According to PBEsol, CoSb2-type IrN₂ (-2.25% biaxial strain in the (100) plane) has an atomic volume of 9 Å³ per atom.
According to MS1, A15 Nb₃Al (at 1.5 GPa) has an atomic volume of 17 Å³ per atom.
According to PBEsol, IrCu₃Al₄ [P4/mmm, #123] has an atomic volume of 13 Å³ per atom.
At the vdW-DF3-opt1 level, ordered Rb₀.₂₅K₀.₇₅I [Cmmm, #65] shows an atomic volume of 43 Å³ per atom.
At the HSE06 level, ordered Cd₀.₅Hg₀.₅S [R3m, #160] (+0.75% biaxial strain in the (10-10) plane) shows an atomic volume of 26 Å³ per atom.
At the LDA level, BiGaTeO6 [P312] shows an atomic volume of 13 Å³ per atom.
According to optB88-vdW, IrGa [R-3m, #166] has an atomic volume of 15 Å³ per atom. When IrGa (Pm-3m) is measured, the volume is 13.55 Å³/atom (diffraction).
According to rMS-RPBEl, V₂Ni [I4/mmm, #139] has an atomic volume of 13 Å³ per atom.
At the r2SCAN level, Ba₃MnO₄ [R-3c, #167] shows an atomic volume of 19 Å³ per atom.
According to MACE-MPA-0 (machine-learned potential), ilmenite-type ZnTiO3 [R-3] (+2% biaxial strain in the (0001) plane) has an atomic volume of 11 Å³ per atom.
At the r2SCAN level, double perovskite Sr₂AlNbO₆ (+0.75% biaxial strain in the (111) plane) shows an atomic volume of 12 Å³ per atom.
According to PBEsol, SiO₂ [Cc, #9] (+0.75% biaxial strain in the (001) plane) has an atomic volume of 16 Å³ per atom. In experiments on unstrained SiO2 (Cc), the volume is 14.74 Å³/atom (diffraction).
At the SevenNet-l3i5 (machine-learned potential) level, WFe3Ni4 [I4/mmm] (at 4 GPa) shows an atomic volume of 11 Å³ per atom.
According to PBEsol, Zn5In2S8 [I-4m2] (+1.6% uniaxial strain along [110]) has an atomic volume of 21 Å³ per atom.
According to PET-OMAD-S+D3(BJ) (machine-learned potential), Al2GaTe3 [C2/m] has an atomic volume of 28 Å³ per atom.
At the MACE-MPA-0 (machine-learned potential) level, TiFeCoGe [F-43m, #216] shows an atomic volume of 12 Å³ per atom.
At the PBEsol level, Cs₂SnF₂I₄ [I4/mmm, #139] shows an atomic volume of 39 Å³ per atom.
According to BEEF-vdW, In4Sn4Bi3Sb [P-43m] has an atomic volume of 36 Å³ per atom.
According to SevenNet-l3i5 (machine-learned potential), PbCN₂ [P6₃/mmc, #194] has an atomic volume of 18 Å³ per atom. As measured, PbCN2 (Pna21) has a volume of 15.75 Å³/atom (diffraction).
According to Stillinger-Weber (force field), ordered CdS₀.₅Te₀.₅ [I-42d, #122] has an atomic volume of 29 Å³ per atom.
According to r2SCAN+D3(BJ), TaS₂ [P4₂/mnm, #136] has an atomic volume of 20 Å³ per atom. As measured, TaS2 (Fmm2) has a volume of 35.06 Å³/atom (diffraction).
According to MACE-MPA-0 (machine-learned potential), Tl₂CuCl₂Br₂ [I4/mmm, #139] (+1% biaxial strain in the (110) plane) has an atomic volume of 30 Å³ per atom.
According to PET-OMat-S (machine-learned potential), Co₂Ag₂Ru [I4mm, #107] has an atomic volume of 14 Å³ per atom.
At the r2SCAN+D3(BJ)-ATM level, Sr5Cd [P4/mmm] shows an atomic volume of 47 Å³ per atom.
According to PET-MAD-S 1.6 (machine-learned potential), cubic CsPbBr₃ [Pm-3m, #221] (-0.5% uniaxial strain along [110]) has an atomic volume of 42 Å³ per atom. In the lab, unstrained CsPbBr3 (Pm-3m) shows a volume of 40.45 Å³/atom (diffraction).
According to PET-MAD-S 1.6+D3(BJ) (machine-learned potential), ZnGaF₅ [Immm, #71] (+3% uniaxial strain along [100]) has an atomic volume of 13 Å³ per atom.
According to PBEsol, Pb₂ZrTiO₆ [Pmm2, #25] (+0.75% biaxial strain in the (001) plane) has an atomic volume of 14 Å³ per atom.
According to HSE06, Mg3Cd3S4Se2 [P3m1] (+1.5% biaxial strain in the (0001) plane) has an atomic volume of 26 Å³ per atom.
At the PBEsol level, Li₃AgSc₄Se₈ [P-3m1, #164] shows an atomic volume of 20 Å³ per atom.
According to PET-OMat-S (machine-learned potential), MgLaNi₂Sb₂ [P-3m1, #164] has an atomic volume of 20 Å³ per atom.
At the MACE-MPA-0 (machine-learned potential) level, AuBiO₂ [P6₃/mmc, #194] shows an atomic volume of 19 Å³ per atom.
At the PBEsol level, CsKCd₂As₂ [P3m1, #156] shows an atomic volume of 35 Å³ per atom.